Calculated properties

Calculations on 2H-indium(III) arsenide (under an applied pressure of 3 GPa) with GGA-PBE yield an a of 4.280 Å, a c of 7.041 Å, a ρ of 5.641 g cm⁻³ and an average nearest-neighbor distance ⟨dNN⟩ of 2.626 Å. In the lab, InAs (phase not stated) at ambient pressure shows a density of 5.67 g/cm³ (single crystal, 4 K). In the lab, InAs (wurtzite, P63mc) at ambient pressure shows a = 4.274 Å. Calculations on Ba2Sr3Cr5O15 [P4mm] with PBE+U yield an a of 3.902 Å and a c of 19.88 Å. With r²SCAN, we obtain for a two-dimensional structure of CdSnSe2 (uniaxial strain of +3% parallel to the shortest primitive vector) an a of 4.147 Å, a b-axis length of 11.16 Å, an average nearest-neighbor distance ⟨dNN⟩ of 2.637 Å, a thickness between the outermost atoms of 3.319 Å, a shortest center-to-vertex distance in the Se coordination polyhedron of 2.606 Å and a largest Se–ligand distance in the first coordination shell of 2.810 Å. Calculations on Cs3ZnBr5 [I4/mcm] (-1.5% biaxial strain in the (001) plane) with r²SCAN yield an a of 9.527 Å, a c of 15.46 Å, a ρ of 4.089 g cm⁻³, an average nearest-neighbor distance ⟨dNN⟩ of 2.962 Å, a shortest center-to-vertex distance in the Br coordination polyhedron of 2.410 Å and a largest Br–ligand distance in the first coordination shell of 3.864 Å. Experimentally, unstrained Cs3ZnBr5 (I4/mcm) has a = 9.633, c = 15.141 Å (X-ray diffraction). Calculations on Si8Ge7C [F-43m, #216] with GGA-PBEsol yield an a of 10.82 Å, a ρ of 3.906 g cm⁻³, an average nearest-neighbor distance ⟨dNN⟩ of 2.262 Å, a shortest center-to-vertex distance in the Ge coordination polyhedron of 2.348 Å and a largest Ge–ligand distance in the first coordination shell of 2.439 Å. Calculations on SnSi6Ge7 [C2, #5] (-0.5% isotropic strain within the (100) plane) with GGA-PBEsol yield an a of 12.59 Å, a b-axis length of 5.589 Å, a c of 8.834 Å, a ρ of 4.294 g cm⁻³, an average nearest-neighbor distance ⟨dNN⟩ of 2.407 Å and a shortest center-to-vertex distance in the Si coordination polyhedron of 2.389 Å. With PBE+D3(BJ), we obtain for MoTaS2Se2 [P-6m2, #187] (-1.2% isotropic strain within the (0001) plane) an a of 3.250 Å, a c of 12.35 Å, a ρ of 7.332 g cm⁻³, an average nearest-neighbor distance ⟨dNN⟩ of 2.488 Å, a shortest center-to-vertex distance in the Mo coordination polyhedron of 2.520 Å and a largest Mo–ligand distance in the first coordination shell of 2.520 Å. Calculations on NbTa3Se16I2 [F222, #22] ([001] axis strained uniaxially by -1%) with GGA-PBEsol yield an a of 12.77 Å, a b-axis length of 13.34 Å, a c of 13.24 Å, a ρ of 6.339 g cm⁻³, an average nearest-neighbor distance ⟨dNN⟩ of 2.522 Å and a shortest center-to-vertex distance in the Ta coordination polyhedron of 2.583 Å. Calculations on Pt3Ti2Se10 [P-3m1, #164] (-1% isotropic strain within the (11-20) plane) with PBE+D3(BJ) yield an a of 3.652 Å, a c of 26.11 Å, a ρ of 8.034 g cm⁻³, an average nearest-neighbor distance ⟨dNN⟩ of 2.525 Å, a shortest center-to-vertex distance in the Ti coordination polyhedron of 2.566 Å and a largest Ti–ligand distance in the first coordination shell of 2.594 Å. Calculations on rock-salt zirconium monocarbide [Fm-3m, #225] with r²SCAN yield an a of 4.713 Å, a ρ of 6.550 g cm⁻³, an average nearest-neighbor distance ⟨dNN⟩ of 2.357 Å, a shortest center-to-vertex distance in the C coordination polyhedron of 2.357 Å and a largest C–ligand distance in the first coordination shell of 2.357 Å. Measurements on it find a = 4.703 Å (B1 (NaCl), 298 K) and a density of 6.44 g/cm³. Calculations on GaSc2YN4 [C2/m, #12] ([001] axis strained uniaxially by -1.2%) with GGA-PBEsol yield an a of 10.26 Å, a b-axis length of 4.547 Å, a c of 8.891 Å, a ρ of 5.413 g cm⁻³, an average nearest-neighbor distance ⟨dNN⟩ of 2.158 Å and a shortest center-to-vertex distance in the N coordination polyhedron of 2.101 Å. With r²SCAN, we obtain for Ge4ScBi3Te10 [Pm, #6] an a of 9.684 Å, a b-axis length of 6.027 Å, a c of 10.08 Å, a ρ of 6.322 g cm⁻³, an average nearest-neighbor distance ⟨dNN⟩ of 2.838 Å and an interaxial angle β in the conventional cell of 92.37 deg. Calculations on Si4Ge3C [P-43m, #215] ([111] axis strained uniaxially by +3%) with GGA-PBE yield an a of 5.321 Å, a ρ of 3.774 g cm⁻³, an average nearest-neighbor distance ⟨dNN⟩ of 2.173 Å, a shortest center-to-vertex distance in the Si coordination polyhedron of 2.034 Å, a largest Si–ligand distance in the first coordination shell of 2.078 Å and an average Poisson strain of -0.466 %. With GGA-PBEsol, we obtain for AlScGaInO6 [R3, #146] ([0001] axis strained uniaxially by +0.5%) an a of 5.162 Å, a c of 13.82 Å, a ρ of 5.506 g cm⁻³, an average nearest-neighbor distance ⟨dNN⟩ of 1.967 Å, a shortest center-to-vertex distance in the Ga coordination polyhedron of 1.965 Å and a largest Ga–ligand distance in the first coordination shell of 2.117 Å. Calculations on B3Al2Sb5 [C2] with GGA-PBE yield an a of 12.46 Å, a b-axis length of 5.686 Å, a c of 8.862 Å, a ρ of 5.101 g cm⁻³, an average nearest-neighbor distance ⟨dNN⟩ of 2.386 Å and an interaxial angle β in the conventional cell of 133.9 deg. With GGA-PBE, we obtain for GaAuSe2 [P3m1, #156] an a of 4.263 Å, a c of 6.818 Å, a ρ of 6.572 g cm⁻³, an average nearest-neighbor distance ⟨dNN⟩ of 2.515 Å, a shortest center-to-vertex distance in the Au coordination polyhedron of 2.507 Å and a largest Au–ligand distance in the first coordination shell of 2.507 Å. With GGA-PBEsol, we obtain for SnTiHf2O8 [Immm, #71] ([010] axis strained uniaxially by +0.75%) an a of 6.281 Å, a b-axis length of 6.737 Å, a c of 6.746 Å, a ρ of 7.582 g cm⁻³, an average nearest-neighbor distance ⟨dNN⟩ of 2.012 Å and a shortest center-to-vertex distance in the Hf coordination polyhedron of 2.063 Å. Calculations on Bi4O4SeTe [C2/m, #12] ([001] axis strained uniaxially by +1.5%) with GGA-PBE yield an a of 13.20 Å, a b-axis length of 3.954 Å, a c of 8.070 Å, a ρ of 9.137 g cm⁻³, an average nearest-neighbor distance ⟨dNN⟩ of 2.552 Å and a shortest center-to-vertex distance in the O coordination polyhedron of 2.344 Å. Calculations on KAlRu2O6 [Imm2] (+1% biaxial strain in the (001) plane) with r²SCAN yield an a of 5.859 Å, a b-axis length of 7.279 Å, a c of 5.121 Å, a ρ of 5.539 g cm⁻³, an average nearest-neighbor distance ⟨dNN⟩ of 1.916 Å and a shortest center-to-vertex distance in the K coordination polyhedron of 2.301 Å. Calculations on Al3Ni3WTi [R3m, #160] with GGA-PBEsol yield an a of 4.144 Å, a c of 21.17 Å, a ρ of 7.732 g cm⁻³, an average nearest-neighbor distance ⟨dNN⟩ of 2.469 Å, a shortest center-to-vertex distance in the Al coordination polyhedron of 2.502 Å and a largest Al–ligand distance in the first coordination shell of 2.938 Å. Calculations on NbHf5C6 [C2/m, #12] (-1.2% isotropic strain within the (001) plane) with r²SCAN yield an a of 5.570 Å, a b-axis length of 9.651 Å, a c of 5.662 Å, a ρ of 12.21 g cm⁻³, an average nearest-neighbor distance ⟨dNN⟩ of 2.273 Å and a shortest center-to-vertex distance in the Hf coordination polyhedron of 2.288 Å. Calculations on Ti2HfC3 [C2/m, #12] with GGA-PBE yield an a of 10.43 Å, a b-axis length of 3.154 Å, a c of 8.909 Å, a ρ of 7.772 g cm⁻³, an average nearest-neighbor distance ⟨dNN⟩ of 2.188 Å and an interaxial angle β in the conventional cell of 115.2 deg. With GGA-PBE, we obtain for AlGa2N3 [P3m1, #156] an a of 3.188 Å, a c of 15.52 Å, a ρ of 5.067 g cm⁻³, an average nearest-neighbor distance ⟨dNN⟩ of 1.936 Å, a shortest center-to-vertex distance in the Ga coordination polyhedron of 1.953 Å and a largest Ga–ligand distance in the first coordination shell of 1.985 Å. With r²SCAN, we obtain for SnTi2SrO6 [P4/mmm, #123] (under an applied pressure of 4.5 GPa) an a of 3.887 Å, a c of 7.780 Å, a ρ of 5.624 g cm⁻³, an average nearest-neighbor distance ⟨dNN⟩ of 2.103 Å, a shortest center-to-vertex distance in the Sn coordination polyhedron of 2.748 Å and a largest Sn–ligand distance in the first coordination shell of 2.766 Å. Calculations on NiFeMn [Cm, #8] ([010] axis strained uniaxially by +1.5%) with GGA-PBE yield an a of 4.314 Å, a b-axis length of 2.539 Å, a c of 6.086 Å, a ρ of 8.444 g cm⁻³, an average nearest-neighbor distance ⟨dNN⟩ of 2.454 Å and a shortest center-to-vertex distance in the Fe coordination polyhedron of 2.435 Å. Calculations on In2AgNaS4 [C2/m, #12] (under an applied pressure of 1 GPa) with GGA-PBEsol yield an a of 14.52 Å, a b-axis length of 3.744 Å, a c of 6.433 Å, a ρ of 5.124 g cm⁻³, an average nearest-neighbor distance ⟨dNN⟩ of 2.647 Å and a shortest center-to-vertex distance in the Na coordination polyhedron of 2.792 Å. Calculations on InAlO3 [R-3c] with GGA-PBEsol yield an a of 5.182 Å, a c of 12.84 Å, a ρ of 6.330 g cm⁻³ and an average nearest-neighbor distance ⟨dNN⟩ of 1.943 Å. Calculations on TiTa2HfSi4 [Pmmm, #47] (under an applied pressure of 5 GPa) with GGA-PBEsol yield an a of 3.580 Å, a b-axis length of 4.486 Å, a c of 7.491 Å, a ρ of 9.669 g cm⁻³, an average nearest-neighbor distance ⟨dNN⟩ of 2.572 Å and a shortest center-to-vertex distance in the Ta coordination polyhedron of 2.574 Å. Calculations on Al2AsSb [P-4m2, #115] with GGA-PBEsol yield an a of 4.185 Å, a c of 5.919 Å, a ρ of 4.014 g cm⁻³, an average nearest-neighbor distance ⟨dNN⟩ of 2.533 Å, a shortest center-to-vertex distance in the Al coordination polyhedron of 2.501 Å and a largest Al–ligand distance in the first coordination shell of 2.628 Å. Calculations on Ni2Pt2GeSi3 [Pm, #6] (-2% isotropic strain within the (100) plane) with GGA-PBE yield an a of 5.567 Å, a b-axis length of 3.432 Å, a c of 5.824 Å, a ρ of 9.917 g cm⁻³, an average nearest-neighbor distance ⟨dNN⟩ of 2.333 Å and a shortest center-to-vertex distance in the Pt coordination polyhedron of 2.384 Å. Calculations on ZrSi2O6 [C222] (at 3 GPa) with GGA-PBEsol yield an a of 5.142 Å, a b-axis length of 9.784 Å, a c of 5.968 Å, a ρ of 2.692 g cm⁻³, an average nearest-neighbor distance ⟨dNN⟩ of 1.649 Å and a mean distance between the zirconium site and the 4 closest atoms of 1.936 Å. With GGA-PBE, we obtain for Sn2NiCuAg4 [Pm, #6] (+0.8% isotropic strain within the (100) plane) an a of 5.188 Å, a b-axis length of 4.645 Å, a c of 5.874 Å, a ρ of 9.289 g cm⁻³, an average nearest-neighbor distance ⟨dNN⟩ of 2.760 Å and a shortest center-to-vertex distance in the Ni coordination polyhedron of 2.702 Å.